Simulation summary

crystal & symmetry & case & functional & remark & result & lab value \\
\hline
Mg$_3$Br$_5$Cl & - & free-standing 2D crystal & GGA-PBEsol & - & ionisation energy 7.35 eV & - \\
GeBiSbTe4 & R3m & sheet, 2 layers & HSEsol & doubtful & EA 4.35 eV & - \\
TaNbC$_2$ (tantalum niobium carbide) & P-6m2, hexagonal & (11-20) facet, film thickness 7.6 Å & r²SCAN & - & WF 3.80 eV & - \\
SnW$_2$MoS$_8$ (tin tungsten molybdenum sulfide) & P3m1, trigonal & - & r²SCAN & - & DOS within ~0.4 eV of E$_F$ 0.053 states/eV per atom & - \\
AlSb (aluminum antimonide) & F-43m, cubic & (110) facet, film thickness 10.9 Å & revPBE+D3 & - & EA 4.15 eV & electron affinity 3.6 eV ((110) face, photoelectric threshold minus the band gap) \\
Ga$_3$PAs$_2$ & P3m1, trigonal & neutral P-site vacancy (site 2 of 2), 36 atoms per supercell & DFT-LDA & - & theoretical highest occupied to lowest unoccupied eigenvalue gap 0.000 eV & - \\
HfZrGeSi3N8 & Pm & - & optB88-vdW & doubtful & hole effective mass (harmonic mean over directions) 1.446 m_0 & - \\
wurtzite MgO & P6$_3$mc, hexagonal & - & GGA-PBEsol & - & ΔE$_f$ -2.71 eV atom⁻¹ & MgO (Fm-3m): formation enthalpy -603 kJ/mol (from combustion enthalpy of the element) \\
TaNb$_2$N$_3$ (tantalum niobium nitride) & P-6m2, hexagonal & vanadium incorporated on the Ta sublattice, 1-in-4 replacement & GGA-PBEsol & - & unit cell dimension a 2.917 Å; c-axis length 8.532 Å; average distance from the dopant site to its 6 nearest neighbors 2.174 Å; change in average atomic volume -1.609 % & - \\
YNbO4 & P2/c & (001) surface, 10.6 Å film & GGA-PBE & - & ⟨d$_{NN}$⟩ 1.944 Å; slab thickness d between the centres of the outermost atoms 10.02 Å; smallest interatomic separation 1.824 Å & - \\
MoSeTe & P-6m2, hexagonal & neutral Mo-site vacancy (next to 6 Se), 24 atoms per supercell & DFT-LDA & - & total magnetization of the cell 0.000 μ_B; highest spin magnetic moment among all atomic sites 0.000 μ_B & - \\
Pd$_2$Si (palladium silicide) & P31m, trigonal & Al incorporated on the Si sublattice (site 2 of 2), 1-in-9 replacement & RPBE & doubtful: it includes the strain energy of another functional's geometry & ΔE$_{sub}$ -0.08 eV & - \\